Calculated properties

When face-centered cubic aluminum (-1.5% (001) biaxial strain) is calculated with PET-MAD-S 1.6 (machine-learned potential), the strain-induced change in total energy is 2.534 meV/atom and the average in-plane stress (tensile positive) is -1.812 GPa.
We ran PBE on NbTiMo (space group I4mm) and found that its volume per atom is 16.8 Å3/atom.
When NaCl-type magnesium selenide (6 GPa) is calculated with GW (G0W0@LDA), the calculated smallest valence-to-conduction band gap at the same k-point is 4.224 eV. As measured, MgSe (zinc blende, F-43m) at ambient pressure has a band gap of 4.05 eV (300 K).
When δ-TiH2 (space group Fm-3m) is calculated with PBEsol, the a is 4.376 Å, the mass density is 3.954 g/cm3 and the average distance from each atom to its closest neighbor is 1.895 Å. Measurements on it find a = 4.475 Å (cubic, 300 K) and a density of 3.75 g/cm³ (fcc).
We ran PBEsol on niobium arsenide (space group #187) and found that its mass density is 8.128 g/cm3, its average distance from each atom to its closest neighbor is 2.609 Å, its a is 3.381 Å, its unit-cell edge length c is 3.463 Å and its average of the 6 shortest interatomic distances from the As site is 2.609 Å. Experiment gives NbAs (tetragonal, I41md) a density of 7.93 g/cm³.
We ran PBEsol on Al2GaP2Sb (space group #156) (under uniaxial strain of +3% in the [0001] direction, other dimensions fixed) and found that its average distance from each atom to its closest neighbor is 2.440 Å, its minimum first-shell distance around P is 2.392 Å and its maximum first-shell P–neighbour separation r_max is 2.443 Å.
We ran PBEsol on Al3As2Sb (space group #119) and found that its C13 is 49.10 GPa, its C33 is 94.99 GPa, its C44 is 44.57 GPa, its Hill-averaged Poisson ratio is 0.272, its Vickers hardness predicted by an empirical model is 5.274 GPa and its longitudinal acoustic velocity (polycrystalline average) is 5.340 km/s.
We ran PBE on Na2Te (space group Fm-3m) (-0.8% uniaxial strain along [110]) and found that its volume per atom is 33.2 Å3/atom. As measured, unstrained Na2Te (Fm-3m) has a volume of 32.42 Å³/atom (diffraction).
We ran LDA on molybdenum diboride (space group #191) (at the lattice parameters of VB2) and found that its average DOS within approximately ±0.2 eV of the Fermi level is 0.395 states/eV per atom and its average Fermi velocity is 7.587 10⁵ m/s.
We ran PBEsol on RuWTaC (space group #187) and found that its lowest q = 0 optical phonon frequency ν_opt (minus sign if imaginary) is 47.91 cm^-1, its basal-plane resistivity due to electron-phonon scattering at 300 K is 29.75 μΩ·cm, its e-ph resistivity at 300 K (I ∥ c) is 52.02 μΩ·cm, its electron-phonon coupling constant λ is 0.643 and its electron mean free path λ (300 K) is 3.221 nm.
We ran GW (G0W0@PBE) on CsCl-type rubidium bromide (space group #221) and found that its calculated smallest valence-to-conduction band gap at the same k-point is 6.617 eV. When RbBr (rocksalt, Fm-3m) is measured, the band gap is 7.4 eV.
When hexagonal palladium monotelluride is calculated with PBE (remark: without LO-TO splitting), the highest-frequency Γ mode without LO–TO splitting is 168 cm^-1.